Calculations on orthorhombic Ti₃MoIrCu₅ intermetallic [Amm2] (at a pressure of 8 GPa) with r2SCAN yield a density of states within about 0.2 eV of the Fermi level of 0.654 states/eV per atom. Calculations on Ba2LaAg5S6 [C2/m] (+2.4% biaxial strain in the (001) plane, other dimensions held) with PBEsol yield a calculated band gap of 1.36 eV. Calculations on CrFePtNi [Pmm2] with r2SCAN yield a longest distance from Fe to its first shell of neighbours of 2.824 Å. Calculations on SrCaNi5Zn5 [Cmm2] (+3% uniaxial strain along [100]) with TPSS yield a volume of 15.4 Å³/atom. Calculations on hcp Mg [P6₃/mmc] with r2SCAN yield a volume of 22.4 Å³/atom. When Mg (P63/mmc) is measured, the volume is 23.24 Å³/atom (diffraction). With LDA, we obtain for Sn2SSe [Pmn21] a calculated smallest direct gap of 0.718 eV. Calculations on Ag2Se [P212121] (+0.75% biaxial strain in the (001) plane) with PBEsol yield a volume of 19.1 Å³/atom. Experimentally, unstrained Ag2Se (P212121) has a volume of 19.86 Å³/atom (290 K, diffraction). Calculations on trigonal barium hafnium titanium telluride Ba₂HfTiTe₆ [P-3m1] (at a pressure of 3 GPa) with PET-OMAD-S (machine-learned potential) yield a volume of 29.3 Å³/atom. With r2SCAN, we obtain for 3C-GeC a longitudinal speed of sound in a polycrystal of 8.292 km/s, a transverse speed of sound in a polycrystal of 5.241 km/s and an elastic Debye temperature of 751.7 K. Calculations on rhombohedral Nb₅C₂N₃ [R-3m] with PBE yield a volume of 11.0 Å³/atom. With TPSS, we obtain for monoclinic TiW₄ intermetallic [C2/m] a density of states within about 0.2 eV of the Fermi level of 0.615 states/eV per atom. With r2SCAN, we obtain for monoclinic In₃AlB₂N₆ [Cm] a lattice constant a of 12.05 Å, a lattice constant b of 3.164 Å, a lattice constant c of 7.237 Å, a density of 5.923 g/cm³, a mean distance to the nearest neighbour of 1.740 Å and a β of the conventional cell of 104.3 °. Calculations on an atomically thin sheet of SnScSbTe₄ with HSEsol yield a calculated smallest direct gap of 0.824 eV. Calculations on Ga5PAs4 [I-4m2] with PBE yield a formation energy of -0.36 eV/atom. Calculations on tetragonal Ba₄Hf₃ZrO₁₀S₂ [P4mm] (+1% (001) biaxial strain) with MACE-MPA-0 (machine-learned potential) yield a volume of 17.0 Å³/atom. With PBEsol, we obtain for an atomically thin sheet of MoSSe (+1% in-plane biaxial strain) (remark: doubtful) an electron affinity of 3.76 eV. With HSE06, we obtain for tetragonal lead tin sulfide Pb₄SnS₅ [I4/mmm] (at the lattice parameters of Pb₄SnSe₅) a calculated smallest direct gap of 0.714 eV. Calculations on an atomically thin sheet of indium gallium sulfide InGaS₃ (at the lattice parameters of InGaSe₃) with PBEsol+SOC yield a calculated smallest direct gap of 0.712 eV. Calculations on trigonal Ga₂NSb [P3m1] with PBE yield a volume of 18.9 Å³/atom. With LDA, we obtain for tetragonal niobium sulfide Nb₂S₅ [I4/mmm] (at a pressure of 6 GPa) a calculated band gap of 0.00 eV. Calculations on monoclinic titanium platinum nickel silicide Ti₄PtNi₃Si₄ [Pm] (+2.4% (001) biaxial strain) with r²SCAN+rVV10 yield a calculated band gap of 0.00 eV. Calculations on monoclinic GeSi₂ [C2/m] (+1.5% (001) biaxial strain) with PW91 yield a calculated band gap of 0.43 eV. Calculations on monoclinic zinc cadmium tungsten nitride ZnCd₂WN₄ [Pc] (+1.5% (001) biaxial strain) with PBE yield a calculated band gap of 1.41 eV. Calculations on tetragonal Sn₅Se₄Te [I-4m2] with PBEsol yield a density of 6.111 g/cm³, a mean distance to the nearest neighbour of 2.841 Å, a lattice constant a of 5.418 Å, a lattice constant c of 19.20 Å and a mean distance from the Sn site to its 4 nearest neighbours of 2.885 Å. With PBE, we obtain for monoclinic ZrO2 [P21/c] (-1.5% biaxial strain in the (001) plane) a volume of 11.8 Å³/atom. Experimentally, unstrained ZrO2 (P21/c) has a volume of 11.70 Å³/atom (diffraction). Calculations on In4AlP2Sb3 [Imm2] (-1% biaxial strain in the (001) plane) with r2SCAN yield an energy relative to the unstrained cell of 1.483 meV/atom and a mean in-plane stress, positive in tension of -0.801 GPa. Calculations on tetragonal sodium lithium indium phosphide Na₂LiInP₂ [P-4m2] with MS2 yield a formation energy of -0.54 eV/atom. Calculations on an atomically thin sheet of nickel oxide NiO (-1% in-plane biaxial strain) with LDA yield a net magnetic moment of 0.38 μB/atom. With SevenNet-0 (machine-learned potential), we obtain for monoclinic Mo₃Al₈ intermetallic [C2/m] (uniaxial strain ε = -3% along [010]) (remark: doubtful: it relaxed to a cell whose proportions differ from the given one's by over 8%) an energy relative to the unstrained cell of 1.442 meV/atom and a uniaxial stress, positive in tension of -1.117 GPa. With GFN1-xTB (tight binding), we obtain for trigonal SnGe₇Si₄ [P3m1] an elastic constant C44 of 23.49 GPa. With PBE, we obtain for trigonal BAl₂N₃ [P3m1] (remark: doubtful: it includes the strain energy of another functional's geometry) a formation energy of -1.03 eV/atom. Calculations on cubic Ag₃Au intermetallic [Pm-3m] (at the lattice parameters of Ag₃In) with r2SCAN yield a density of states within about 0.2 eV of the Fermi level of 0.277 states/eV per atom.